SOGGA run on SnZr3SeTe7 [Pm] finished: electronic density of states near the Fermi level (within about 0.4 eV) = 0.340 states/eV per atom
DFT-LDA run on HfMn2S6 [P-3m1] finished: maximum spin magnetic moment on a single atom = 2.873 μB
rVV10 run on GeAs4STe6 [P-3m1] finished: computed E_g = 0.31 eV
GGA-PBEsol run on MgZn3S2Se2 [Pm] finished: enthalpy of formation = -0.88 eV atom⁻¹
r2SCAN+D3(BJ) run on Zr6Ga2P [P-62m] finished: atomic volume = 19.7 Å³ per atom
MACE-MPA-0 (machine-learned potential) run on ZnIn2GeO6 [R3] finished: elastic stiffness c44 = 41.39 GPa, Poisson's ratio (Hill) = 0.270, longitudinal acoustic velocity (polycrystalline average) = 5.087 km/s, isotropic aggregate V_S = 2.855 km/s, Debye temperature from elastic constants = 416.5 K
GGA-PBEsol run on Ti4NbMo3C4 [R3m] finished: electronic density of states near the Fermi level (within about 0.4 eV) = 0.804 states/eV per atom
GGA-PBEsol run on InP (indium phosphide) [P-6m2] finished: bulk modulus B = 74 GPa [measured: InP (F-43m): bulk modulus 72.7 GPa]
rigid-ion Morse (force field) run on ordered Sn0.5Si0.5O2 [Pnc2] finished: bulk modulus B = 176 GPa
MACE-MPA-0 (machine-learned potential) run on YSi2TaO8 [I-4m2] finished: bulk modulus B = 194 GPa
GGA-PBEsol run on ordered Mg0.5Hg0.5O [Pmmn] finished: lowest optical phonon frequency at Γ (imaginary shown as negative) = 44.73 1/cm
r2SCAN+D3(BJ) run on Pt3SeS5 [R3] finished: atomic volume = 19.0 Å³ per atom
r²SCAN run on ScInAlN3 [P3m1], biaxial ε_∥ = +2%, (0001) plane finished: strain along the (0001) plane normal = -0.825 %
RPA@r2SCAN run on VCr7 [I4/mmm] finished: enthalpy of formation = -0.03 eV atom⁻¹
PET-OMat-S (machine-learned potential) run on IrPt3Rh4 [R-3m], at 4.5 GPa finished: atomic volume = 14.4 Å³ per atom
PET-OMat-S (machine-learned potential) run on Na2CdGeSe4 [I-42m] finished: atomic volume = 25.2 Å³ per atom
r²SCAN run on LaInO3 [P21/m] finished: Debye temperature from elastic constants = 345.5 K
HSE06+D3(BJ) run on GeS2 (germanium disulfide) [P21/c] finished: maximum zone-centre phonon frequency ω_max of the modelled cell = 449.7 1/cm
HSE run on BaN2 (barium pernitride) [C2/c] finished: atomic volume = 18.5 Å³ per atom [measured: volume 18.39 Å³/atom (295 K, diffraction)]
HSE run on SrCaW2O8 [I-4] finished: computed lowest direct bandgap = 5.861 eV, hole effective mass (harmonic mean over directions) = 2.271 mₑ
PET-MAD-S 1.6 (machine-learned potential) run on FrRbK2OI2 [I4mm] finished: atomic volume = 40.5 Å³ per atom
DFT-LDA run on Ta2Co3Ru3 [Fmmm] finished: electronic density of states near the Fermi level (within about 0.4 eV) = 1.040 states/eV per atom, ΔH_mix relative to TaCo3 (Pm-3m) and TaRu3 (Pm-3m) = 29.66 meV atom⁻¹
HSE run on YSn2N3 [P-3m1] (remark: without LO-TO splitting) finished: highest-frequency Γ mode without LO–TO splitting = 527 1/cm
GGA-PBEsol run on SrCaS2 [P4/mmm], +1.5% biaxial strain in the (001) plane finished: strain energy per atom = 4.240 meV atom⁻¹, mean in-plane normal stress in the tension-positive convention = 1.972 GPa
PET-OMAD-S (machine-learned potential) run on In5N3P2 [R-3m] finished: enthalpy of formation = 0.20 eV atom⁻¹
r2SCAN-L run on LaAgAl6 [P4/mmm] finished: electronic density of states near the Fermi level (within about 0.2 eV) = 0.259 states/eV per atom
SevenNet-l3i5 (machine-learned potential) run on NaCuF2 [R-3m] (remark: without LO-TO splitting) finished: highest-frequency Γ mode without LO–TO splitting = 509 1/cm
PET-OMat-S (machine-learned potential) run on Zr5In [P-62m] finished: elastic stiffness c44 = 37.63 GPa, Poisson's ratio (Hill) = 0.293, longitudinal acoustic velocity (polycrystalline average) = 4.647 km/s, isotropic aggregate V_S = 2.516 km/s, Debye temperature from elastic constants = 293.9 K
r²SCAN run on Nb3Mo [Immm] finished: electronic density of states near the Fermi level (within about 0.2 eV) = 0.944 states/eV per atom, average Fermi velocity = 4.813 10⁵ m/s
r²SCAN run on Pt2S2SeTe [P3m1] finished: electronic density of states near the Fermi level (within about 0.2 eV) = 0.176 states/eV per atom
HSE run on Ti3Pd2Zn [P4mm] finished: computed E_g = 0.00 eV
MS2 run on TiRhAs [F-43m] finished: hole effective mass (harmonic mean over directions) = 0.580 mₑ